First-principles data

GGA-PBEsol predicts that CuCoO₂ [P4/mmm, tetragonal] (remark: not the ground state; doubtful) has a D(E) averaged from about 0.4 eV below to about 0.4 eV above EF of 1.129 states/eV per atom.
GGA-PBEsol gives MgSr₂TeO₆ [P4/mmm, tetragonal] (33% unlike-species pairs, P4/mmm ordering) a total-energy difference E − E(ordered Fm3̄m) of 226.1 meV/atom.
PBE+D3(BJ) gives WSTe [P6̄m2, hexagonal] (biaxial ε∥ = -1.2%, (0001) plane) an atomic volume of 20 Å3/atom.
r²SCAN predicts that cubic Rb₃Bi has an a of 9.004 Å, a ρ of 4.235 g/cm3, an avg. NN distance rNN of 3.899 Å, a shortest Rb nearest-neighbour distance of 3.899 Å and a longest Rb–X distance (X = first-shell neighbor) of 3.899 Å. As measured, it has a = 8.98 Å (powder, X-ray diffraction) and a density of 4.27 g/cm³ (cubic, X-ray density).
optB88-vdW gives TaWCrC [P3̄m1, trigonal] an atomic volume of 13 Å3/atom.
WC gives w-boron nitride a calculated minimum direct energy gap of 8.175 eV. When BN (hexagonal (layered), P63/mmc) is measured, the smallest direct gap is 6.42 eV (film, 300 K, photocurrent excitation spectroscopy).
DFT-LDA gives fcc nickel an incompressibility of 261 GPa. Measurements on it find a bulk modulus of 190 GPa (adiabatic).
GGA-PBEsol predicts that GaAl₂N₃ [P3m1, trigonal] (biaxial ε∥ = +1.5%, (101̄0) plane) has an electron band mass of 0.24 m₀.
GGA-PBE gives Cd7S3Se2Te2 [Imm2] (-1% biaxial strain in the (010) plane) an orientationally averaged effective hole mass (harmonic average) of 0.157 m₀, a ΔE vs. the undeformed cell of 1.601 meV/atom and an average in-plane normal stress (+ tensile, − compressive) of -0.718 GPa.
GGA-PBE gives RuCoSi₂ [P2₁, monoclinic] (under +1.2% shear between [010] and [100]) a magnetization M of 0.2 μB/atom.
DFT-LDA gives MnIr₂Au [Pmm2, orthorhombic] (using the MnCo₂Au cell parameters) a D(E) averaged from about 0.2 eV below to about 0.2 eV above EF of 1.044 states/eV per atom, a mean carrier speed at the Fermi energy of 1.951 10⁵ m/s, a degree of spin polarisation around EF of 1.59 % and a maximum site-projected spin moment of 2.957 Bohr magnetons.
MACE-MPA-0 (machine-learned potential) predicts that Sr₂TiNbO₆ [P4/mmm, tetragonal] (biaxial ε∥ = -1.5%, (001) plane) has a ΔE vs. the undeformed cell of 6.754 meV/atom and an average in-plane normal stress (+ tensile, − compressive) of -5.775 GPa.
Tersoff (force field) gives Si₇C [P4̄3m, cubic] (biaxial ε∥ = -0.8%, (111) plane) an atomic volume of 17 Å3/atom.
GGA-PBEsol gives Pr₂MgSnO₆ [P4/mmm, tetragonal] (P = 5 GPa) an atomic volume of 12 Å3/atom.
GGA-PBEsol gives AlInGa₂O₆ [P3̄m1, trigonal] (biaxial ε∥ = +1.5%, (101̄0) plane) (remark: doubtful) an orientationally averaged effective hole mass (harmonic average) of 1.481 m₀.
SevenNet-0 (machine-learned potential) predicts that MgZnHf₂O₆ [R3, rhombohedral] has a C44 of 47.47 GPa, a polycrystalline Poisson's ratio ν (Hill average) of 0.337, a longitudinal sound speed in the polycrystalline material of 5.433 km s⁻¹, a S-wave velocity of the polycrystalline material of 2.694 km s⁻¹ and a θD from elastic constants of 395.6 K.